MgCdTe2 in P-3m1 by r2SCAN+SOC -> cell volume per atom 27.4 Å3/atom
η′-Cu6Sn5 by PET-OMat-S (machine-learned potential) -> cell volume per atom 18.3 Å3/atom [lab value: volume 17.78 Å³/atom (diffraction)]